First-principles data

According to rev-vdW-DF2, γ-Y$_{2}$Si$_{2}$O$_{7}$ has a calculated band-gap energy of 4.96 eV.
According to r2SCAN+rVV10, yavapaiite-type BaMoP$_{2}$O$_{8}$ (+1.6% (001) biaxial strain, out-of-plane dimension fixed) (remark: doubtful) has a D(E) averaged from about 0.4 eV below to about 0.4 eV above E$_{F}$ of 0.197 states/eV per atom and a spin polarization ratio near the Fermi energy of 100 %.
According to DFT-PBEsol, LiBO$_{2}$ [No. 14] (-1.5% (001) biaxial strain, out-of-plane dimension fixed) (remark: doubtful) has a hole effective mass m$_{h}$* harmonically averaged over directions of 2.061 mₑ.
At the DFT (LDA) level, Hf$_{5}$InN$_{6}$ [No. 12] (remark: doubtful: it includes the strain energy of another functional's geometry) shows a formation energy per atom of -1.92 eV per atom.
According to DFT-r2SCAN, W$_{3}$Ge$_{2}$Si$_{4}$ [No. 8] (+2.25% (100) biaxial strain, out-of-plane dimension fixed) has a calculated band-gap energy of 0.00 eV.
According to PET-OMat-S (machine-learned potential), SiC [No. 166] has a bulk elastic modulus of 172 GPa. Experimentally, SiC (phase not stated) has a bulk modulus of 221.14 GPa (ceramic, 298 K, hot-pressed).
At the SevenNet-0 (machine-learned potential) level, beta-AgLi [No. 221] shows a bulk elastic modulus of 40 GPa.
At the MACE-MPA-0 (machine-learned potential) level, CsCl-type FeSi shows a volume of 10.2 Å3/atom.
According to PW91, KScHf$_{2}$O$_{6}$ [No. 38] has a hole effective mass m$_{h}$* harmonically averaged over directions of 1.786 mₑ.
At the DFT-PBEsol level, Sr$_{2}$FeVO$_{6}$ [No. 123] shows a lattice parameter along the a axis of 3.812 angstrom, a unit cell dimension c of 7.599 angstrom, a volumetric mass density of 5.686 g/cm^3, a ⟨d$_{NN}$⟩ of 2.037 angstrom, a shortest V–neighbor distance in the first coordination shell of 1.850 angstrom and a longest V bond length in the first coordination shell of 1.906 angstrom.
At the DFT-PBE level, BaSr$_{2}$MgGe$_{2}$O$_{8}$ [No. 164] shows a m$_{e}$* of 0.38 mₑ.
At the DFT-PBEsol level, LuCoGa$_{5}$ [No. 123] (remark: doubtful: it includes the strain energy of another functional's geometry) shows a formation energy per atom of -0.48 eV per atom.
At the DFT-PBEsol level, macedonite (PbTiO$_{3}$) (+0.8% [110] uniaxial strain) shows a lattice parameter along the a axis of 3.892 angstrom, a unit cell dimension c of 4.141 angstrom, a volumetric mass density of 8.021 g/cm^3, a ⟨d$_{NN}$⟩ of 2.004 angstrom, a shortest Ti–neighbor distance in the first coordination shell of 1.780 angstrom and a longest Ti bond length in the first coordination shell of 1.972 angstrom. Measurements on unstrained PbTiO3 (P4mm) find a density of 7.9 g/cm³ (single crystal). Measurements on unstrained PbTiO3 (tetragonal perovskite type, P4mm) find a = 3.896, c = 4.136 Å.
According to rev-vdW-DF2, 3R-GaSe (ε$_{biax}$ = -1.2% in the (0001) plane) has a volume of 24.5 Å3/atom. In the lab, unstrained GaSe (P63/mmc) shows a volume of 24.13 Å³/atom (diffraction).
According to DFT-PBEsol, MnFePtNi$_{9}$ [No. 38] (ε$_{biax}$ = -1.2% in the (001) plane) has a total magnetic moment per atom of 0.94 μB per atom.
According to DFT-r2SCAN, a 2D form of NbTe₄W (+1% biaxial strain in its plane) has a work function Φ of 5.04 eV.